[MACE-MPA-0+D3(BJ) (machine-learned potential)] MgSnSb2O8 (C2/m, no. 12) (remark: without LO-TO splitting): highest Γ-point phonon frequency = 783 cm⁻¹
[SevenNet-l3i5 (machine-learned potential)] Mn3Mg3Se2Te4 (Cm, no. 8) (remark: without LO-TO splitting): highest Γ-point phonon frequency = 238 cm⁻¹
[r²SCAN] RbCdInCl6 (P312, no. 149) (remark: without LO-TO splitting): highest Γ-point phonon frequency = 268 cm⁻¹
[PET-OMat-S (machine-learned potential)] Ti2CoPtSi2 (R3m) (remark: without LO-TO splitting): highest Γ-point phonon frequency = 293 cm⁻¹
[LDA] CClN (I4mm, no. 107) (remark: without LO-TO splitting): highest Γ-point phonon frequency = 2233 cm⁻¹; vs experiment: CClN (Pmmn): highest zone-centre phonon = 2210 cm⁻¹ (polycrystal, 78 K, Raman)
[GFN1-xTB (tight binding)] hcp elemental ruthenium, +1.6% equibiaxial strain in (0001) (remark: without LO-TO splitting): highest Γ-point phonon frequency = 199 cm⁻¹
[SevenNet-0+D3(BJ) (machine-learned potential)] C2H9N4O4Bi (Cc, no. 9) (remark: without LO-TO splitting): highest Γ-point phonon frequency = 3337 cm⁻¹
[PBEsol] In2GaSbN4 (Amm2, no. 38) (remark: without LO-TO splitting): highest Γ-point phonon frequency = 629 cm⁻¹
[r²SCAN] stannous selenide (SnSe), 2D form, both in-plane lattice constants changed by +6% (remark: doubtful: it relaxed to a cell whose proportions differ from the given one's by over 8%; without LO-TO splitting): highest Γ-point phonon frequency = 215 cm⁻¹
[Stillinger-Weber (force field)] ordered Hg0.4Zn0.6Te (R3m, no. 160) (remark: without LO-TO splitting): highest Γ-point phonon frequency = 270 cm⁻¹
[PBEsol] germanium (Ge) (C2/m, no. 12) (remark: without LO-TO splitting): highest Γ-point phonon frequency = 304 cm⁻¹; vs experiment: Ge (diamond, Fd-3m): highest zone-centre phonon = 300.7 cm⁻¹ (single crystal, 298 K, Raman scattering)
[MACE-MPA-0 (machine-learned potential)] PdNiCuSn (Pmmm, no. 47), +2.4% shear, axes [001] and [010] (remark: without LO-TO splitting): highest Γ-point phonon frequency = 205 cm⁻¹
[PBEsol] Mg4Pt2PdAu (R-3m, no. 166) (remark: without LO-TO splitting): highest Γ-point phonon frequency = 301 cm⁻¹
[PET-OMat-S (machine-learned potential)] UIrSi2 (Immm, no. 71) (remark: without LO-TO splitting): highest Γ-point phonon frequency = 469 cm⁻¹
[PBEsol] LiAgSi2 (P-6m2, no. 187) (remark: without LO-TO splitting): highest Γ-point phonon frequency = 651 cm⁻¹
[PET-OMat-S (machine-learned potential)] Mo3P2 (P4/mbm, no. 127) (remark: without LO-TO splitting): highest Γ-point phonon frequency = 395 cm⁻¹
[SevenNet-0 (machine-learned potential)] BaCu2GaS4 (I-42m, no. 121) (remark: without LO-TO splitting): highest Γ-point phonon frequency = 326 cm⁻¹
[PBEsol] La3Al4Ge2 (C2/m, no. 12) (remark: without LO-TO splitting): highest Γ-point phonon frequency = 422 cm⁻¹
[PBEsol] Y4CPb2 (I4/mmm, no. 139) (remark: without LO-TO splitting): highest Γ-point phonon frequency = 468 cm⁻¹
[BEEF-vdW] CaZrSeO6 (P312, no. 149) (remark: without LO-TO splitting): highest Γ-point phonon frequency = 650 cm⁻¹
[LDA] TaSSe, 2D form (remark: without LO-TO splitting): highest Γ-point phonon frequency = 365 cm⁻¹
[SevenNet-0 (machine-learned potential)] ScNiO3 (R-3c, no. 167) (remark: without LO-TO splitting): highest Γ-point phonon frequency = 514 cm⁻¹
[r²SCAN] NiO (Fm-3m), +0.8% biaxial strain in the (001) plane (remark: not the ground state; without LO-TO splitting): highest Γ-point phonon frequency = 297 cm⁻¹; vs experiment: NiO (Fm-3m): highest zone-centre phonon = 399 cm⁻¹ (at room temperature, by infrared reflectivity, on a single crystal)
[PBEsol] 21H-SiC (P3m1), +1.5% biaxial strain in the (0001) plane (remark: without LO-TO splitting): highest Γ-point phonon frequency = 935 cm⁻¹; vs experiment: unstrained SiC (3C (zinc blende), F-43m): highest zone-centre phonon = 797.5 cm⁻¹ (292 K, FTIR reflectance)
[PBEsol] Ba3Mo2O9 (R-3m, no. 166) (remark: without LO-TO splitting): highest Γ-point phonon frequency = 824 cm⁻¹
[MACE-MPA-0 (machine-learned potential)] RhPtCuAl6 (P4mm, no. 99) (remark: without LO-TO splitting): highest Γ-point phonon frequency = 329 cm⁻¹
[PET-OMAD-S (machine-learned potential)] Sc5In2N7 (C2/m, no. 12), C2/m atomic arrangement with 38% mixed pairs (remark: without LO-TO splitting): highest Γ-point phonon frequency = 619 cm⁻¹
[SevenNet-l3i5 (machine-learned potential)] Mn3WO8 (P2, no. 3) (remark: not the ground state; without LO-TO splitting): highest Γ-point phonon frequency = 735 cm⁻¹
[PET-OMat-S (machine-learned potential)] BaPtPb3 (I4mm, no. 107) (remark: without LO-TO splitting): highest Γ-point phonon frequency = 126 cm⁻¹
[WC] strontium acetylide (SrC2) (P-1, no. 2), at the lattice parameters of CaC2 (remark: without LO-TO splitting): highest Γ-point phonon frequency = 1898 cm⁻¹; vs experiment: unstrained SrC2 (I4/mmm): highest zone-centre phonon = 1852 cm⁻¹ (Raman)
[SevenNet-0 (machine-learned potential)] PbHgTe2 (C2/m, no. 12) (remark: without LO-TO splitting): highest Γ-point phonon frequency = 129 cm⁻¹
[MACE-MPA-0 (machine-learned potential)] CrCo7 (P-6m2, no. 187) (remark: without LO-TO splitting): highest Γ-point phonon frequency = 244 cm⁻¹